First-principles data

formula  space group  case  functional  remark  result  expt.
CsCl-type RuSc  -  +1.5% biaxial strain in the (001) plane  PBE  -  lowest zone-center optical phonon frequency (negative if imaginary) 201.1 1/cm  -
potassium tin telluride K2SnTe3  No. 64  -2.25% biaxial strain in the (010) plane  PBE  -  d_max from Sn to its first coordination shell 2.860 Å; strain component in the direction normal to (010) 1.374 %  -
SnSiO4  No. 65  -1% biaxial strain in the (001) plane  PBEsol  -  theoretical minimum direct energy gap 2.238 eV  -
GeInSbTe4  I-4m2  -  PBE  -  ρ_calc 6.098 g/cm3; average nearest-neighbor distance ⟨dNN⟩ 2.947 Å; lattice parameter a 6.124 Å; unit-cell edge length c 11.90 Å; mean bond length between the In site and its 6 nearest neighbours 3.026 Å  GeInSbTe4 (trigonal): density 6.4722 g/cm³ (X-ray density from lattice parameters)
zirconium vanadium nitride ZrV4N5  No. 166  -  GFN1-xTB (tight binding)  doubtful: it relaxed to a cell whose proportions differ from the given one's by over 8%  C44 65.69 GPa; Poisson's ratio from the Hill-averaged bulk and shear moduli 0.306; longitudinal sound velocity vl (polycrystalline) 6.480 km s⁻¹; polycrystalline transverse sound velocity 3.426 km s⁻¹; Debye temperature from elastic constants 555.0 K  -
hafnium zirconium sulfide Hf3ZrS8  No. 12  +3% biaxial strain in the (100) plane  PET-OMat-S+D3(BJ) (machine-learned potential)  -  volume 22.6 Å^3/atom  -
2H-tungsten telluride  No. 194  +1.5% uniaxial strain along [1-100], other dimensions held  rVV10  without LO-TO splitting  top zone-centre optical mode 229 1/cm  -
Rb2SnClI5  I4mm  at 2 GPa  LAK  -  theoretical band gap 0.42 eV  -
Cr2Au6O8BrCl  No. 99  -  PET-OMat-S (machine-learned potential)  doubtful: it relaxed to a cell whose proportions differ from the given one's by over 8%  lowest zone-center optical phonon frequency (negative if imaginary) -103.0 1/cm  -
GaAlSb2  P3m1  -3% biaxial strain in the (11-20) plane  PBE  -  strain component in the direction normal to (11-20) 2.162 %  -
Ir3PtGeSi3  No. 6  +0.8% uniaxial strain along [010]  PBE  -  density of states within about 0.2 eV of the Fermi energy 0.275 states/eV per atom  -
C40 chromium disilicide  No. 180  +3% uniaxial strain along [0001]  vdW-DF-cx  -  E(ε) − E(0) 11.64 meV atom⁻¹; uniaxial stress (tension positive) 10.35 GPa  -
SiGe  No. 194  -1.2% uniaxial strain along [11-20]  Tersoff (force field)  without LO-TO splitting  top zone-centre optical mode 504 1/cm  Si0.5Ge0.5 (diamond-type random alloy, Fd-3m): highest zone-centre phonon 490 cm⁻¹ (film, 300 K, Raman scattering)
rock-salt titanium(II) oxide  -  -  revPBE  -  density of states within about 0.2 eV of the Fermi energy 0.603 states/eV per atom; average vF 5.783 10⁵ m/s  -
Al6PAs3Sb2  P3m1  at 4 GPa  optB88-vdW  -  directionally averaged hole effective mass (harmonic mean) 0.290 m_0  -
fcc ruthenium metal  -  -  r²SCAN+rVV10  -  C44 273.1 GPa; Poisson's ratio from the Hill-averaged bulk and shear moduli 0.251; longitudinal sound velocity vl (polycrystalline) 7.047 km s⁻¹; polycrystalline transverse sound velocity 4.064 km s⁻¹; Debye temperature from elastic constants 563.9 K  Ru (P63/mmc): longitudinal speed of sound 6.78 km/s (single crystal, 295 K), transverse speed of sound 3.93 km/s (single crystal, 295 K), Debye temperature 600 K (0 K); Ru (hcp, P63/mmc): Poisson's ratio 0.25 (298 K, annealed)
NbRu intermetallic  No. 187  -  PBEsol  -  density of states within about 0.2 eV of the Fermi energy 1.174 states/eV per atom; average vF 4.045 10⁵ m/s  -
yttrium orthotantalate (YTaO4)  No. 115  -  PBE  -  ΔEf -3.03 eV atom⁻¹  YTaO4 (M' monoclinic, P2/c): formation enthalpy -2067 kJ/mol (powder, 298 K, oxide melt solution calorimetry with literature oxide enthalpies)
lithium titanium oxide Li8TiO6  No. 185  -  LDA  -  volume 9.0 Å^3/atom  -
sodium tin arsenide NaSn2As2  No. 166  -  AM05  doubtful: it includes the strain energy of another functional's geometry  ΔEf -0.24 eV atom⁻¹  -
PbSi6C7  No. 160  -  revPBE  -  density of states within about 0.4 eV of the Fermi energy 0.035 states/eV per atom  -
Li2VOsO6  R3  -  PBE  -  ΔEf -1.79 eV atom⁻¹  -
BAlAsSb  No. 25  -  PET-MAD-S 1.6 (machine-learned potential)  without LO-TO splitting  top zone-centre optical mode 564 1/cm  -
1T-tin(IV) selenide  -  +1.2% biaxial strain in the (0001) plane  PBE+D3(BJ)  -  theoretical band gap 0.24 eV  unstrained SnSe2 (P-3m1): band gap 1.03 eV